First-principles data

Task: estimate the HSE06@PBE result for monoclinic ordered Hf0.5Zr0.5O2 (P21/m).
Answer: computed minimum direct band gap 6.328 eV

Q: What does HSE06@PBE give for orthorhombic bismuth selenide (Pnma) (-2.4% biaxial strain in the (010) plane, other dimensions held)?
A: The computed minimum direct band gap is 1.223 eV.
As measured, unstrained Bi2Se3 (tetradymite, R-3m) has a band gap of 0.27 eV (298 K).

Task: estimate the HSE06 result for Sc2Ga2Al3N7 (Cm) (-3.6% biaxial strain in the (001) plane).
Answer: computed minimum direct band gap 3.723 eV

Q: What does GGA-PBEsol give for cubic BaSrHfTiO6 (F-43m)?
A: The computed minimum direct band gap is 2.409 eV.

Task: estimate the GGA-PBE result for orthorhombic BC2P (P2221) (-3.6% uniaxial strain along [100]).
Answer: computed minimum direct band gap 0.767 eV

Task: estimate the GLLB-SC result for cubic Tl2TeCl6 (Fm-3m) (-1% uniaxial strain along [001]).
Answer: computed minimum direct band gap 3.713 eV

Q: What does GLLB-SC give for cubic copper cobalt aluminum selenide CuCo4AlSe8 (F-43m) (-1.5% uniaxial strain along [111])?
A: The computed minimum direct band gap is 0.770 eV.

Q: What does GLLB-SC give for an isolated sheet of AgP2BiSe6?
A: The computed minimum direct band gap is 2.888 eV.

Q: What does HSE06@PBE give for trigonal Cd3Zn3Se2Te4 (P3m1) (+2% uniaxial strain along [1-100])?
A: The computed minimum direct band gap is 0.798 eV.

Q: What does GGA-PBEsol give for tetragonal barium strontium zirconium oxide BaSrZr2O6 (P4/mmm) (+3.6% biaxial strain in the (001) plane, other dimensions held)?
A: The computed minimum direct band gap is 3.253 eV.

Q: What does GW (G0W0@PBE) give for rhombohedral strontium hafnate (R3m) (at 10 GPa)?
A: The computed minimum direct band gap is 5.770 eV.
In experiments on SrHfO3 (Pnma), the band gap is 6.1 eV (film, spectroscopic ellipsometry).

Task: estimate the optB88-vdW result for orthorhombic ordered Mo0.75W0.25S2 (Imm2).
Answer: computed minimum direct band gap 1.506 eV